{"compound": "OF", "space_group": "C2", "method": "BSE on r²SCAN", "O K-edge linear dichroism [Mb]": 10.93, "redshift of the first oxygen K-edge peak from the conduction band onset by the Bethe-Salpeter equation [eV]": 7.2}
{"compound": "BaSbTe3", "space_group": "P2_1/c, monoclinic", "system": "(1 0 0) slab", "method": "DFT-r2SCAN", "work function φ [eV]": 4.47}
{"compound": "InRbBr2", "space_group": "Pnma, orthorhombic", "system": "start: r²SCAN", "method": "GW (G₀W₀@r²SCAN)", "calculated energy band gap [eV]": 1.96}
{"compound": "CaMnSb3", "space_group": "Pbcm", "system": "(111) surface", "method": "DFT-r2SCAN", "work function φ [eV]": 4.63}
{"compound": "Sn4AlInNa2", "space_group": "P2_1, monoclinic", "system": "(1 2 0) slab", "method": "r²SCAN+rVV10", "remark": "may be polar", "surface formation energy [J/m2]": 0.66}
{"compound": "AuGe", "space_group": "Cmcm, orthorhombic", "method": "DFT-r2SCAN", "shear modulus G [GPa]": 21, "Young's modulus of elasticity [GPa]": 58}
{"compound": "Bi2DyO4Cl", "space_group": "P4/mmm, tetragonal", "method": "DFT-r2SCAN", "remark": "4f moments left out", "magnetic moment [μB/atom]": 0.00}
{"compound": "CuP2", "space_group": "P2_1/c, monoclinic", "system": "temperature: 300", "expt.": "thermal conductivity = 3.57 W/(m K) (single crystal, along a, 300 K, less the electrons' part, steady-state comparative method)", "method": "Boltzmann equation in PET-MAD, on a structure that the potential relaxed and DFT didn't", "directionally averaged lattice contribution to the thermal conductivity at 300 K (MLFF + BTE) [W/mK]": 2.44, "lattice thermal conductivity along the most conductive direction at 300 K from the Boltzmann transport equation with a machine-learned potential [W/mK]": 2.86, "lattice thermal conductivity along the least conductive direction at 300 K (BTE, machine-learned potential) [W/mK]": 2.13, "anisotropy factor κ_lat(max)/κ_lat(min) at T = 300 K from the BTE with MLIP force constants": 1.34, "direction-averaged LTC in the isotopically pure limit at 300 K (MLP-based phonon BTE) [W/mK]": 2.45, "average phonon linewidth-to-frequency ratio at 300 K from the Boltzmann transport equation with a machine-learned interatomic potential [%]": 3.50}
{"compound": "TmCaS2", "space_group": "Fd-3m, cubic", "method": "DFT-r2SCAN", "ρ_calc [g/cm3]": 5.36, "formation energy ΔE_cp relative to the most competing phases [meV per atom]": 15, "DOS(E_F) [per eV per atom]": 0.32}
{"compound": "Ba2Na3N", "space_group": "P-3m1, trigonal", "method": "DFT-r2SCAN", "width of the spectral range with hyperbolic behavior [eV]": 0.00, "chroma C*": 31, "color coordinate L*": 66, "a* (redness/greenness)": 24, "b* component in CIE L*a*b* color space": 19, "minimum plasma frequency over polarization directions [eV]": 1.49}
{"compound": "B19 IrW", "system": "gap: HSE06", "method": "an index that was given by hand", "remark": "with an index that was given by hand", "mask-induced best-focus difference between two pitches [nm]": 5.6, "thickness for OD 3 at 193 nm [nm]": 47, "image contrast of the mask's dense lines [%]": 96.2, "film n at 193 nm": 2.20, "extinction coefficient k of the film at 193 nm": 2.20}
{"compound": "SrPtTeO6", "space_group": "P312", "method": "DFT-r2SCAN", "LTC in the direction of easiest heat flow at 300 K from the phonon Boltzmann equation at the r2SCAN level [W/mK]": 12.65, "r2SCAN gain in phonon thermal conductivity at 300 K with all elements monoisotopic [%]": 1.0}
{"compound": "GeSiAs2", "space_group": "R3m, rhombohedral", "system": "temperature: 300", "method": "Boltzmann equation in r²SCAN+D4", "direction-averaged lattice contribution to the thermal conductivity at 300 K from Boltzmann transport theory at the r2SCAN level [W/mK]": 39.10, "minimum over directions of the lattice thermal conductivity (LTC) at 300 K using r²SCAN with a dispersion correction [W/mK]": 2.87, "ratio of κ_L in the most conductive direction to that in the least conductive at 300 K (Boltzmann transport, r²SCAN)": 19.95, "average frequency-normalised phonon broadening at 300 K from r2SCAN including dispersion interactions [%]": 0.3, "off-diagonal share of the lattice thermal conductivity at 300 K from r2SCAN Boltzmann transport [%]": 0.06}
{"compound": "In2Nb2N", "space_group": "P6_3/mmc, hexagonal", "system": "spin-orbit: if heavy", "method": "r²SCAN with the coupling to phonons", "linear specific heat coefficient γ_el (r2SCAN, incl. any SOC correction) [mJ/(mol K²)]": 12.50}
{"compound": "Co8La3", "space_group": "Im-3m, cubic", "method": "DFT-r2SCAN", "ρ_calc [g/cm3]": 8.23, "formation energy ΔE_cp relative to the most competing phases [meV per atom]": 92, "cohesive energy E_c [eV atom⁻¹]": 4.46, "DOS(E_F) [per eV per atom]": 0.67}
{"compound": "PbTlO3", "space_group": "R-3, rhombohedral", "method": "DFT-r2SCAN", "remark": "the magnetic order is undecided", "largest atom-resolved magnetic moment [Bohr magnetons]": 0.07, "magnetisation μ_0M [T]": 0.04, "magnitude of the spin polarisation P at the Fermi energy [%]": 23}
{"compound": "V2CsO5", "space_group": "P2_1/c, monoclinic", "system": "temperature: 300", "method": "Boltzmann equation in PET-OMat, on a structure that the potential relaxed and DFT didn't", "average phonon linewidth-to-frequency ratio at 300 K from the Boltzmann transport equation with a machine-learned interatomic potential [%]": 14.98}
{"compound": "monoclinic Ti2La2O7", "method": "DFT-PBEsol", "magnetic moment [μB/atom]": 0.00}
{"compound": "HfCdN2", "space_group": "R-3m, rhombohedral", "system": "temperature: 600, bands: hse06, carriers: holes, doping: 19", "method": "perturbation theory (r²SCAN)", "AMSET input high-frequency relative permittivity": 8.5}
{"compound": "Ti4Mg3CaO12", "space_group": "R3, rhombohedral", "method": "DFT-r2SCAN", "volume [Å3/atom]": 10.7}
{"compound": "Ni2Cs2O3", "space_group": "C2/m, monoclinic", "method": "DFT-r2SCAN", "remark": "the magnetic order is undecided", "magnetic moment [μB/atom]": 0.00}
{"compound": "TiSi2N4", "space_group": "P6_3/mmc, hexagonal", "method": "DFT-HSE06", "formation energy per atom [eV atom⁻¹]": -1.15}
{"compound": "NiP3", "space_group": "Im-3", "method": "isotropic Eliashberg theory in r²SCAN", "T_c (isotropic Migdal–Eliashberg) [K]": 4.8}
{"compound": "cubic perovskite PbMoO3", "space_group": "Pm-3m", "system": "compare: mixture", "method": "RPBE against the same mixture", "RPBE energy relative to the mixture of competing phases [meV per atom]": 213}